When RuCo$_2$ [I4/mcm] is calculated with GGA-PBEsol, the average volume per atom is 12.5 Å3/atom.

We ran GGA-PBE on HfSn$_3$O$_8$ [Pm] (-1.6% [100] uniaxial strain) and found that its theoretical bandgap energy is 2.21 eV.

We ran GGA-PBEsol on ordered BaSe$_{0.5}$S$_{0.5}$ [P4/mmm] and found that its average volume per atom is 33.7 Å3/atom.

We ran r2SCAN+D3(BJ) on antimony trisulfide [C2/m] and found that its average volume per atom is 25.5 Å3/atom. Experiment gives Sb2S3 (Pnma) a volume of 24.25 Å³/atom (diffraction).